Simulation summary

With PBEsol+D3, we obtain for MgZnSe2 (P3m1) (under biaxial strain of -1% in the (0001) plane) an atomic volume of 23.8 Å³ per atom.

Calculations on NaTl-type NaIn (under biaxial strain of +2.4% in the (001) plane) with GGA-PBEsol yield an atomic volume of 24.9 Å³ per atom. Experimentally, unstrained NaIn (Fd-3m) has a volume of 24.63 Å³/atom (diffraction).

Calculations on silver sulfide (Pn-3m) with GGA-PBEsol (remark: doubtful) yield an atomic volume of 25.2 Å³ per atom. Measurements on Ag2S (P21/c) find a volume of 18.90 Å³/atom (diffraction).

Calculations on zinc-blende SiGe (under biaxial strain of -1% in the (001) plane) with BLYP yield an atomic volume of 22.7 Å³ per atom.

Calculations on 211 MAX phase Nb2AlC with AM05 yield an atomic volume of 14.4 Å³ per atom.

With GGA-PBEsol, we obtain for HfSiC2 (P-4m2) (under biaxial strain of +1% in the (001) plane) an atomic volume of 13.1 Å³ per atom.

Calculations on TaVMoP3 (P-6) with PBE+rVV10L yield an atomic volume of 14.5 Å³ per atom.

With GGA-PBEsol, we obtain for antifluorite potassium telluride an atomic volume of 43.7 Å³ per atom. Experiment gives K2Te (Fm-3m) a volume of 45.15 Å³/atom (diffraction).

With GGA-PBEsol, we obtain for L11 PtCu (at a pressure of 10 GPa) an atomic volume of 12.9 Å³ per atom.

With GGA-PBEsol, we obtain for TiSb2 (I4/mcm) (+0.5% biaxial strain in the (001) plane) an atomic volume of 21.1 Å³ per atom. Measurements on unstrained TiSb2 (I4/mcm) find a volume of 21.42 Å³/atom (293 K, diffraction).

With SevenNet-0 (machine-learned potential), we obtain for B1 hafnium nitride (under biaxial strain of +3% in the (001) plane) an atomic volume of 12.1 Å³ per atom. When unstrained HfN (Fm-3m) is measured, the volume is 11.53 Å³/atom (diffraction).

With optB88-vdW, we obtain for zinc-blende GaSb (F-43m) an atomic volume of 30.5 Å³ per atom.